Simulation summary

crystal & space group & system & observed & method & volume per atom [A^3/atom] \\
\hline
InGa3P2Sb2 & C2 & - & - & revPBE0 & 25.9 \\
rhombohedral IrMg$_4$Rh$_3$ & R$\bar{3}$m & - & - & r2SCAN meta-GGA & 14.8 \\
Sc2In2GaN5 & C2/m & - & - & r2SCAN meta-GGA & 11.5 \\
Be2CdSe2Te & Cmc21 & - & - & r2SCAN meta-GGA & 22.1 \\
tetragonal Li$_3$NbO$_4$ & I4/mmm & external pressure of 3 GPa & Li3NbO4 (C2/m) at ambient pressure: volume 9.48 Å³/atom (300 K, diffraction) & PET-OMAD-S (machine-learned potential) & 8.6 \\
trigonal SZr$_2$ & P$\bar{3}$m1 & - & - & PET-OMAD-S (machine-learned potential) & 19.6 \\
monoclinic AlAsPTl & Cm & - & - & DFT-LDA & 24.2 \\
tetragonal N$_6$TiZr$_5$ & P4/mmm & - & - & HSE06 hybrid DFT & 11.5 \\